r2SCAN and r2SCAN+rVV10 gives cesium palladium hydride (Cs2PdH4) (P4_2/mnm, tetragonal) a static dielectric constant of 5.6.
r²SCAN predicts that Na3La2B3O9 (Amm2, orthorhombic) has a static dielectric constant of 12.1.
r2SCAN+U gives titanium tantalum oxide (TiTa3O6) (R-3, rhombohedral) a static dielectric constant of 21.1.
PBEsol+U gives magnesium vanadium oxide (MgVO3) (Cmcm, orthorhombic) a static dielectric constant of 6.3.
r2SCAN+U+rVV10 and PBEsol+U predicts that cesium titanium iodide (CsTiI3) (C2/c, monoclinic) has a static dielectric constant of 7.4.
r2SCAN and r2SCAN+rVV10 gives MgZnSe2 (Pmn21) a static dielectric constant of 7.9.
r2SCAN and r2SCAN+rVV10 predicts that BaO (P63/mmc) has a static dielectric constant of 17.8. In the lab, BaO (Fm-3m) shows a static permittivity of 34 (298 K).
r²SCAN gives ScAgBaSeS2 (Cmcm, orthorhombic) a static dielectric constant of 27.7.
r²SCAN gives K2Ca(CO3)2 (R-3m) a static dielectric constant of 6.5.
r2SCAN+U and HSE06 predicts that Mg3FeSi2O8 (Pmc21) has a static dielectric constant of 7.3.
r2SCAN and r2SCAN+rVV10 predicts that NbOBr3 (P-421m) has a static dielectric constant of 7.8.
PBEsol+U predicts that YbOBr (P4/nmm, tetragonal) has a static dielectric constant of 15.4.
r2SCAN+U and HSE06 gives calcium aluminum molybdenum oxide (Ca2AlMoO6) (P2_1/c, monoclinic) a static dielectric constant of 22.9.
r²SCAN gives Cu3POSe3 (Cm) a static dielectric constant of 12.0.
r²SCAN predicts that Cu6GeWS8 (P6_3mc, hexagonal) has a static dielectric constant of 8.0.
r²SCAN gives ordered Sr0.75Ca0.25F2 (I4/mmm, tetragonal) a static dielectric constant of 7.0.
r2SCAN+U and HSE06 gives LiFePO4 (Pnma) a static dielectric constant of 8.2.
r2SCAN and r2SCAN+rVV10 predicts that indium selenide (In2Se3) (Imm2, orthorhombic) has a static dielectric constant of 12.0. Measurements on In2Se3 (phase not stated) find a static permittivity of 16.68.
r2SCAN+rVV10 and HSE06 predicts that C2H4CuN8O2 (P-1) has a static dielectric constant of 4.5.
r²SCAN gives Na4SiO4 (P-1) a static dielectric constant of 6.2.
r2SCAN+U and HSE06 predicts that MgCrTi(PO4)3 (R3c) has a static dielectric constant of 9.2.
r²SCAN gives calcium silver tantalum oxide (Ca2Ag3TaO6) (C2/m, monoclinic) a static dielectric constant of 10.5.
r2SCAN and r2SCAN+rVV10 gives yttrium zinc indium telluride (YZnInTe3) (Pnma, orthorhombic) a static dielectric constant of 27.9.
r2SCAN and r2SCAN+rVV10 gives Bi2SeS2 (R-3m, rhombohedral) a static dielectric constant of 58.1.
r²SCAN gives MgS2O7 (P-1, triclinic) a static dielectric constant of 4.4.
r2SCAN and r2SCAN+rVV10 gives gold gallium telluride (AuGaTe) (P2_1/c, monoclinic) a static dielectric constant of 24.8.
r2SCAN and r2SCAN+rVV10 predicts that barium strontium magnesium antimonide (BaSrMgSb2) (Cmc2_1, orthorhombic) has a static dielectric constant of 15.3.
r2SCAN and r2SCAN+rVV10 gives B1 PbTe a static dielectric constant of 278.0. Measurements on it find a static permittivity of 414 (298 K).
r2SCAN and HSE06 gives CuTb2Ge4O12 (P-1, triclinic) a static dielectric constant of 8.2.
r²SCAN predicts that LaSc(BO3)2 (R-3) has a static dielectric constant of 17.1.
r²SCAN predicts that Al2SiO5 (Pnnm, orthorhombic) has a static dielectric constant of 7.0. Experimentally, it has a static permittivity of 8.28 (measured on mineral powder).
r²SCAN gives tantalum cobalt aluminum antimonide (Ta2Co2AlSb) (I-42d, tetragonal) a static dielectric constant of 29.7.